First-principles data

We ran r²SCAN on LiGaSe2 (space group I-42d) and found that its average volume per atom is 23.3 Å3/atom. Experimentally, LiGaSe2 (Pna21) has a volume of 22.98 Å³/atom (diffraction). We ran HSE06+D3 on LTON (LaTiO2N) (space group No. 24) and found that its average volume per atom is 11.8 Å3/atom. We ran r2SCAN+rVV10 on PdInSn2 (space group Cmce) and found that its average volume per atom is 22.2 Å3/atom. We ran r2SCANh on BiIn2P (space group No. 122) and found that its average volume per atom is 31.2 Å3/atom. We ran r²SCAN on InTi2C (space group No. 194) and found that its average volume per atom is 15.0 Å3/atom. We ran r²SCAN on Pd6MnNb (space group No. 123) and found that its average volume per atom is 15.2 Å3/atom. When HgAg2GeSeS3 (space group No. 8) is calculated with r2SCAN+rVV10, the average volume per atom is 23.4 Å3/atom. When Zr3Sn4Sb2 (space group C222) is calculated with r²SCAN, the average volume per atom is 22.8 Å3/atom. We ran r2SCAN+rVV10 on Na4As3 (space group No. 63) and found that its average volume per atom is 23.7 Å3/atom. When Be3SrO4 (space group No. 190) is calculated with r²SCAN, the average volume per atom is 10.2 Å3/atom. Experiment gives it a volume of 10.21 Å³/atom (diffraction). We ran r2SCAN+rVV10 on MoNb2 (space group No. 139) and found that its average volume per atom is 17.0 Å3/atom. We ran r2SCAN+rVV10 on TeSe2 (space group P-3m1) and found that its average volume per atom is 27.4 Å3/atom. When Rb5ErO4 (space group Pmmn) is calculated with r2SCAN+rVV10, the average volume per atom is 24.4 Å3/atom. We ran r²SCAN on AlCu3Ca2Ge4 (space group No. 115) and found that its average volume per atom is 17.6 Å3/atom. We ran r²SCAN on CuCa4 (space group No. 63) and found that its average volume per atom is 35.4 Å3/atom. When Al3ZnZr2 (space group No. 166) is calculated with r2SCAN+rVV10, the average volume per atom is 17.2 Å3/atom. When Ta3O7F (space group No. 65) is calculated with r2SCANh, the average volume per atom is 12.0 Å3/atom. We ran r²SCAN on FeSb3O7 (space group No. 20) and found that its average volume per atom is 12.7 Å3/atom. We ran PBE0 on YAP (yttrium monoaluminate) and found that its average volume per atom is 10.1 Å3/atom. Measurements on YAlO3 (P63/mmc) find a volume of 12.34 Å³/atom (diffraction). When CsSb5S8 (space group Cm) is calculated with r2SCAN+rVV10, the average volume per atom is 27.4 Å3/atom. When MgInGaO4 (space group P4122) is calculated with r2SCANh, the average volume per atom is 11.1 Å3/atom. When V2MoRu (space group F-43m) is calculated with r²SCAN, the average volume per atom is 13.9 Å3/atom. We ran r²SCAN on potassium metaplumbate (K2PbO3) (space group No. 36) and found that its average volume per atom is 18.5 Å3/atom. Experiment gives K2PbO3 (P63/mcm) a volume of 15.87 Å³/atom (diffraction). We ran r²SCAN on AlWSi (space group No. 43) and found that its average volume per atom is 14.2 Å3/atom. When RhNi3Si4 (space group No. 31) is calculated with r²SCAN, the average volume per atom is 12.4 Å3/atom. When lanthanum yttriate (LaYO3) (space group No. 161) is calculated with r²SCAN, the average volume per atom is 15.7 Å3/atom. We ran r²SCAN on stannic sulfide (SnS2) (space group No. 136) and found that its average volume per atom is 23.5 Å3/atom. When SbS (space group No. 164) is calculated with optB86b-vdW, the average volume per atom is 25.4 Å3/atom. We ran r²SCAN on Fe6VTi (space group No. 123) and found that its average volume per atom is 12.2 Å3/atom. When Sc5SbTe4 (space group No. 87) is calculated with vdW-DF3-opt2, the average volume per atom is 24.9 Å3/atom. When AlInTi4N2 (space group No. 164) is calculated with r²SCAN, the average volume per atom is 13.7 Å3/atom. When HfGe2O6 (space group No. 162) is calculated with r2SCAN+rVV10, the average volume per atom is 10.3 Å3/atom.